{"formula": "Y4AgAl3", "sg": "Pmmm", "xc": "PET-OMAD-S (machine-learned potential)", "lowest zone-center optical phonon frequency (negative if imaginary) [1/cm]": 21.98}
{"formula": "La3Bi6SbAs2", "sg": "C2/m", "case": "+1% biaxial strain in the (010) plane, other dimensions held", "xc": "DFT (PBEsol)", "remark": "without LO-TO splitting", "highest-frequency Γ mode without LO–TO splitting [1/cm]": 136}
{"formula": "Cd3Hg2Zn3S8", "sg": "P3m1", "case": "at 3 GPa", "xc": "DFT (PBEsol)", "lowest zone-center optical phonon frequency (negative if imaginary) [1/cm]": 14.78}
{"formula": "SrCaSbI", "sg": "R3m", "xc": "LAK", "calculated lowest direct band-gap energy E_dir [eV]": 1.957}
{"formula": "KNO3", "sg": "R3m", "xc": "PBE0@PBE", "calculated band-gap energy [eV]": 5.97}
{"formula": "BaSn2", "sg": "P-3m1", "xc": "hybrid DFT (HSE06)", "V/N [A^3/atom]": 35.7, "measured": "volume = 34.65 Å³/atom (293 K, diffraction)"}
{"formula": "hcp Ni", "sg": "P63/mmc", "case": "+3% shear strain between [1-100] and [11-20]", "xc": "DFT (PBEsol)", "net magnetization [μB/atom]": 0.65, "measured": "unstrained Ni (fcc, Fm-3m): saturation moment per atom = 0.61 μB"}
{"formula": "MnWV4", "sg": "F-43m", "xc": "MACE-MPA-0 (machine-learned potential)", "V/N [A^3/atom]": 14.1}
{"formula": "LaCuSb", "sg": "P63mc", "case": "on the lattice of LaPtSb", "xc": "AM05", "density of states N(E) averaged over approximately EF ± 0.2 eV [states/eV per atom]": 0.795}
{"formula": "In2AsSb", "sg": "Pmm2", "xc": "PET-OMAD-S (machine-learned potential)", "compression modulus [GPa]": 46}
{"formula": "Cd5Hg2S6Se", "sg": "Imm2", "xc": "r2SCAN-L", "CBM effective mass [m0]": 0.09}
{"formula": "Ba2LuAsO6", "sg": "Fm-3m", "xc": "r2SCAN-L", "V/N [A^3/atom]": 13.6}
{"formula": "SnMn2S6", "sg": "P-3m1", "xc": "rVV10", "stiffness matrix element C44 [GPa]": 10.25, "maximum local spin moment [μB]": 2.976, "ν (Hill average)": 0.252}
{"formula": "YOF", "sg": "P21/c", "xc": "DFT (r2SCAN)", "calculated band-gap energy [eV]": 5.61, "measured": "YOF (R-3m): band gap = 7.2 eV (powder)"}
{"formula": "NbIrCu4", "sg": "F-43m", "xc": "DFT (r2SCAN)", "remark": "doubtful: two programs disagree under PBEsol", "Drude plasma energy ħω_p averaged over directions [eV]": 1.953}
{"formula": "Pt4S3Se3Te2", "sg": "P3m1", "case": "on the lattice of Hf4S3Se3Te2", "xc": "DFT (LDA)", "remark": "doubtful: the gap is so narrow that the bands may be crossed or inverted", "calculated lowest direct band-gap energy E_dir [eV]": 0.753}
{"formula": "InGaSb2", "sg": "P3m1", "xc": "PET-MAD-S 1.6 (machine-learned potential)", "lowest zone-center optical phonon frequency (negative if imaginary) [1/cm]": 25.76, "κl,avg (300 K) [W/(m K)]": 10.52, "κL perpendicular to c at room temperature [W/(m K)]": 11.56, "lattice contribution to the c-axis thermal conductivity at room temperature [W/(m K)]": 8.421, "mean κ_lat of the monoisotopic crystal at room temperature [W/(m K)]": 10.62, "measured": "Ga0.5In0.5Sb (alloy, F-43m): thermal conductivity = 0.053 W/(cm K) (polycrystal, 300 K)"}
{"formula": "TiSi2O6", "sg": "P-31m", "xc": "DFT (LDA)", "V/N [A^3/atom]": 8.5}
{"formula": "TiTeSe", "sg": "Cm", "xc": "r2SCAN+rVV10", "V/N [A^3/atom]": 25.1}
{"formula": "L10 VPt", "xc": "DFT (r2SCAN)", "compression modulus [GPa]": 266}
{"formula": "BaSrAgBi", "sg": "F-43m", "case": "at 6 GPa", "xc": "rSCAN", "V/N [A^3/atom]": 30.5}
{"formula": "Cd3In3Bi3SeS2", "sg": "Cm", "xc": "r2SCAN+D4+SOC", "calculated band-gap energy [eV]": 0.00}
{"formula": "LiRhF4", "sg": "Cmmm", "case": "+2.4% uniaxial strain along [010], other dimensions held", "xc": "hybrid DFT (HSE06)", "calculated band-gap energy [eV]": 3.67}
{"formula": "Nb2Ta2GeSi", "sg": "P4mm", "xc": "DFT (PBEsol)", "lowest zone-center optical phonon frequency (negative if imaginary) [1/cm]": 102.0}
{"formula": "KLaSSe", "sg": "R3m", "xc": "DFT (PBEsol)", "calculated band-gap energy [eV]": 2.28}
{"formula": "KCoTe2", "sg": "R3m", "xc": "DFT (LDA)", "shear modulus (VRH average) [GPa]": 28.86, "polycrystalline Young's modulus (Hill) [GPa]": 72.50, "stiffness matrix element C11 [GPa]": 108.4, "stiffness matrix element C12 [GPa]": 35.13, "stiffness matrix element C13 [GPa]": 25.74, "stiffness matrix element C33 [GPa]": 69.08}
{"formula": "InSbO3", "sg": "R3m", "case": "at 1.5 GPa", "xc": "DFT (PBEsol)", "calculated band-gap energy [eV]": 2.91}
{"formula": "Nb3Au2", "sg": "I4/mmm", "case": "+3% uniaxial strain along [100]", "xc": "OFR2", "density of states N(E) averaged over approximately EF ± 0.2 eV [states/eV per atom]": 0.668, "E(ε) − E(0) [meV atom⁻¹]": 5.933, "σ (uniaxial, tension positive) [GPa]": 3.592}
{"formula": "Mg4IrAuSn2", "sg": "P-6m2", "xc": "DFT (r2SCAN)", "V/N [A^3/atom]": 20.0}
{"formula": "ScWF6", "sg": "Fm-3m", "xc": "hybrid DFT (HSE06)", "calculated band-gap energy [eV]": 0.00}
{"formula": "ScHfN2", "sg": "P63/mmc", "xc": "DFT (PBEsol)", "electron-phonon resistivity at 300 K [μΩ·cm]": 15.8}
{"formula": "BaPt2Zn2", "sg": "I4/mmm", "xc": "OFR2", "density of states N(E) averaged over approximately EF ± 0.2 eV [states/eV per atom]": 0.362}